Computed values

formula	space group	theory	remark	K0 [GPa]	expt.
manganese(II) aluminate spinel	Fd3̄m	HSE06+D3	D3 may have made this false	211	bulk modulus = 200 GPa (single crystal, Brillouin scattering)
Na₂Mg(CO₃)₂	R3̄	HSEsol, Reuss's bound, as under hydrostatic pressure	-	71	bulk modulus = 68.6 GPa (single crystal, synchrotron single-crystal XRD in a diamond-anvil cell)
dimanganese silicate olivine	-	AM05	-	120	bulk modulus = 128.9 GPa (300 K, adiabatic, isotropic average)
Mg₁₀Si₃O₁₄(OH)₄	Pnn2	optB86b-vdW	-	143	Mg10Si3O14(OH)4 (superhydrous phase B, Pnnm): bulk modulus = 132.2 GPa (300 K, Birch-Murnaghan fit, pressure derivative fixed at 5.8, in situ X-ray diffraction)